Compound & Space group & System & Theory & Atomic volume [A^3/atom] & lab value \\
\hline
Co₃Ti₃GeSi₂ & P6̄ & uniaxial [11̄00] strain of -2.4% & LDA & 12 & - \\
AlSn & P-6m2 & -1.5% uniaxial strain along [0001] & PET-OMAD-S (machine-learned potential) & 24 & - \\
La-Pt compound La₇Pt₃ & P6₃mc & - & MACE-MPA-0 (machine-learned potential) & 31 & - \\
MoSSe & P6̄m2 & -0.8% (0001) biaxial strain & PBE+D3(BJ) & 18 & - \\
scandium indium aluminum nitride Sc₂In₂AlN₅ & R3m & uniaxial [0001] strain of -0.75% & PET-OMAD-S (machine-learned potential) & 11 & - \\
WMoSeTe3 & P3m1 & at 1 GPa & rev-vdW-DF2 & 24 & - \\
palladium ruthenium nickel silicide Pd₃Ru₂NiSi₃ & Pm & - & vdW-DF-C09 & 13 & - \\
Ge2Sb2Te5 & Cm & -1% biaxial strain in the (001) plane & GGA-PBE & 32 & - \\
KCo2Hg9 & P6/mmm & -1% uniaxial strain along [1-100] & GGA-PBE & 25 & - \\
titania-II & Pbcn & -1.5% (010) biaxial strain & PET-MAD-S 1.6 (machine-learned potential) & 10 & unstrained TiO2 (P42/mnm): volume 10.40 Å³/atom (diffraction) \\
Lu8Te & P-62m & -1% uniaxial strain along [11-20] & GGA-PBE & 29 & unstrained Lu8Te (P-62m): volume 28.74 Å³/atom (diffraction) \\
sodium lutetium sulfide & R3̄m & uniaxial [11̄00] strain of +3% & GGA-PBEsol & 22 & unstrained NaLuS2 (R-3m): volume 21.49 Å³/atom (293 K, diffraction) \\
WS3 & Pm-3m & - & GGA-PBEsol & 25 & - \\
hafnium zirconium titanium oxide Hf₂ZrTiO₈ & Cm & -3% (010) biaxial strain & GGA-PBEsol & 13 & - \\
stishovite (SiO2) & P42/mnm & at 12 GPa & rigid-ion Morse (force field) & 8 & SiO2 (P42/mnm) at ambient pressure: volume 7.76 Å³/atom (diffraction) \\
layered perovskite strontium pyroniobate & Cmc2₁ & -0.5% (100) biaxial strain & PET-OMAD-S (machine-learned potential) & 14 & unstrained Sr2Nb2O7 (Cmc21): volume 13.58 Å³/atom (diffraction) \\
SnSeTe & P6₃mc & - & r2SCAN+rVV10 & 28 & - \\
AlBP₂ & P3̄m1 & pressure: 1 GPa & PBE+D3(BJ) & 14 & - \\
hexagonal cadmium telluride & - & pressure: 1.5 GPa & GGA-PBE & 35 & CdTe (F-43m) at ambient pressure: volume 34.01 Å³/atom (diffraction) \\
magnesium germanium arsenide & P3m1 & - & PET-OMAD-S (machine-learned potential) & 25 & - \\
NbP & I41md & -1.6% biaxial strain in the (100) plane & LDA & 15 & - \\
Ti₂SiGe₃ & C2 & uniaxial [001] strain of -1% & GGA-PBE & 16 & - \\
beta-silicon carbide & - & - & RPBE & 11 & volume 10.35 Å³/atom (diffraction) \\
As2SeTe2 & R-3m & - & PET-OMat-S+D3(BJ) (machine-learned potential) & 26 & - \\